{"formula": "Pd5C3Bi", "sg": "#149", "xc": "r²SCAN", "density [g/cm³]": 10.01, "energy above competing phases [meV/atom]": 32, "cohesive energy [eV/atom]": 5.17, "states at Fermi level [per eV per atom]": 0.41}
{"formula": "cadmium(II) telluride", "sg": "#62", "xc": "r2SCAN+rVV10", "volume [Å³ per atom]": 33.2, "measured": "CdTe (F-43m): volume = 34.01 Å³/atom (diffraction)"}